Calculations on IrCo3 (space group Pmm2) with DFT-LDA yield a magnetic moment per atom of 1.18 Bohr magnetons per atom.

With GGA-PBE, we obtain for L10 AuNi (AFM stacking of FM (001) layers) (remark: doubtful) a magnetic moment per atom of 0.00 Bohr magnetons per atom.

Calculations on K2OsCl5Br (space group I4mm) with SevenNet-l3i5 (machine-learned potential) yield a lowest optical-branch frequency at the BZ center (negative for an imaginary mode) of -30.41 cm^-1.

Calculations on Ba2ZrTiO6 (space group Fm-3m) with GGA-PBEsol yield a lowest optical-branch frequency at the BZ center (negative for an imaginary mode) of 109.8 cm^-1, a mean high-frequency relative permittivity of 5.683, an isotropically averaged refractive index n(λ → ∞) of 2.384 and a Δn (n_e − n_o) of 0.000.

With DFT-LDA, we obtain for ordered In0.5Ga0.5AlO3 (space group Cm) (+0.5% uniaxial strain parallel to [001]) a longest Al bond length in the first coordination shell of 2.087 Å and an average Poisson strain of -0.299 %.

Calculations on frankdicksonite (BaF2) with GGA-PBE yield a calculated E_g (direct) of 6.723 eV. In experiments on it, the smallest direct gap is 11.0 eV (far-UV reflectance).

Calculations on PtCo2Fe3 (space group P4/mmm) with PET-OMat-S (machine-learned potential) yield an incompressibility of 189 GPa.

With HSE06@PBE, we obtain for ordered LiCd0.5Zn0.5P (space group R3m) (+1% (0001) biaxial strain) a calculated E_g of 1.76 eV.

Calculations on Bi2ZnO6 (space group Pmn21) (-1.2% uniaxial strain parallel to [010]) with MACE-MPA-0 (machine-learned potential) yield an atomic volume of 14.0 A^3/atom.

Calculations on Ni2Pt3Ru5 (space group P2/m) with r2SCAN meta-GGA yield an average DOS within approximately ±0.2 eV of the Fermi level of 1.263 states/eV per atom.

With MACE-MPA-0 (machine-learned potential), we obtain for CuIr (space group Cmmm) a lowest optical-branch frequency at the BZ center (negative for an imaginary mode) of -88.89 cm^-1.

With r2SCAN meta-GGA, we obtain for SnSiO4 (space group Pc) (+1% biaxial strain in the (001) plane) an effective mass of electrons of 0.61 m_0.

Calculations on MgZnSi2N4 (space group P21) (+1.6% uniaxial strain along [100], other dimensions held) with GGA-PBEsol yield an average nearest-neighbor distance of 1.828 Å, a distance from magnesium to the closest atom in its first coordination shell of 2.065 Å and a longest Mg bond length in the first coordination shell of 2.123 Å.

With r2SCAN meta-GGA, we obtain for WCrN2 (space group P3m1) (P3m1 ordering, 6% unlike pairs) an average DOS within approximately ±0.4 eV of the Fermi level of 0.535 states/eV per atom.

Calculations on ordered Cd0.5Zn0.5S0.5Se0.5 (space group P3m1) with PBE0 yield a calculated E_g of 2.39 eV. When Cd0.5Zn0.5S0.5Se0.5 (wurtzite, P63mc) is measured, the band gap is 2.43 eV (film, 300 K, optical transmission).

Calculations on moschelite (HgI) (space group I4/mmm) with GW (G₀W₀@PBE) yield a calculated E_g of 2.38 eV. In the lab, it shows a band gap of 2.37 eV (at 300 K, by optical absorption, on a single crystal).